Mo3TaS8 in No. 44, (010) biaxial strain, ε = +3% by DFT (LDA) → V/N 17.9 Å³ per atom
TiO2 in P63/mmc by DFT-PBEsol → V/N 24.3 Å³ per atom [expt.: TiO2 (P42/mnm): volume 10.40 Å³/atom (diffraction)]
Zn2GeP2Cl2 in No. 5 by DFT-PBE → V/N 24.5 Å³ per atom
InB5N6 in No. 189, at p = 6 GPa by rev-vdW-DF2 → V/N 9.2 Å³ per atom
Nd2Sc2Mn4Ge7 in Fmm2 by DFT-PBE → V/N 17.7 Å³ per atom
HfPN3 in No. 38 by PET-MAD-S 1.6 (machine-learned potential) → V/N 14.2 Å³ per atom
InSc2YN4 in No. 10, uniaxial strain ε = -1% along [001] by DFT-PBEsol → V/N 12.3 Å³ per atom
Ni3RuGe4 in No. 6, uniaxial strain ε = +2.4% along [001] by DFT-PBEsol → V/N 13.6 Å³ per atom
Zr2GeSiO8 in No. 82 by DFT-PBE → V/N 10.4 Å³ per atom
FeO in Fm-3m by PET-OMat-S (machine-learned potential) → V/N 10.6 Å³ per atom [expt.: volume 10.12 Å³/atom (298 K, diffraction)]
Sn7Ir5 in No. 107, uniaxial strain ε = +1.5% along [001] by DFT-PBE → V/N 20.7 Å³ per atom
Hg2PBr in No. 156 by MACE-MPA-0 (machine-learned potential) → V/N 27.3 Å³ per atom
Ac2ZnHg in Fm-3m by DFT-PBEsol → V/N 29.9 Å³ per atom
ordered Sc0.5Al0.5N in No. 156 by DFT-PBEsol → V/N 12.2 Å³ per atom
Cu2Cd in P63/mmc, +1% uniaxial strain along [11-20] by PET-OMat-S (machine-learned potential) → V/N 14.9 Å³ per atom
CoPd in No. 164 by DFT-PBEsol → V/N 12.7 Å³ per atom
Al6PtCo in No. 187 by DFT-PBEsol → V/N 14.9 Å³ per atom
SnAg2Au3 in No. 12, (001) biaxial strain, ε = -1% by DFT-PBEsol → V/N 17.7 Å³ per atom
cassiterite (tin dioxide) by DFT-PBE → V/N 12.8 Å³ per atom [expt.: volume 11.92 Å³/atom (diffraction)]
FePtNi in Imm2 by DFT-PBE → V/N 13.0 Å³ per atom
InScY2N4 in No. 47 by DFT (LDA) → V/N 12.9 Å³ per atom
alpha-cristobalite germanium dioxide, (001) biaxial strain, ε = -2.4% by DFT-PBE → V/N 15.2 Å³ per atom [expt.: unstrained GeO2 (P42/mnm): volume 9.23 Å³/atom (diffraction)]
K2NiZrO4 in F-43m by MACE-MPA-0 (machine-learned potential) → V/N 22.1 Å³ per atom
Zn2NBr in Pnma, +1.2% biaxial strain in the (100) plane by MACE-MPA-0+D3(BJ) (machine-learned potential) → V/N 18.3 Å³ per atom
Cd5SeTe4 in C2/m by PET-OMat-S (machine-learned potential) → V/N 28.0 Å³ per atom
SnInPd3Ni3 in No. 25 by DFT-r2SCAN → V/N 15.8 Å³ per atom
CoAgSi2As2 in R3m by MACE-MPA-0 (machine-learned potential) → V/N 17.1 Å³ per atom
Ni3CoSi8 in No. 12 by DFT-PBE → V/N 13.2 Å³ per atom
ordered Hg0.25Zn0.75S in No. 6, (010) biaxial strain, ε = +1% by Stillinger-Weber (force field) → V/N 21.3 Å³ per atom
InAlGa2Y2N6 in No. 1, uniaxial strain ε = -0.75% along [001] by DFT (LDA) → V/N 13.3 Å³ per atom
Mg3CTe in No. 221, (001) biaxial strain, ε = +2.4% by DFT-PBEsol → V/N 18.3 Å³ per atom
MgNaRbF4 in No. 123 by SevenNet-0 (machine-learned potential) → V/N 17.6 Å³ per atom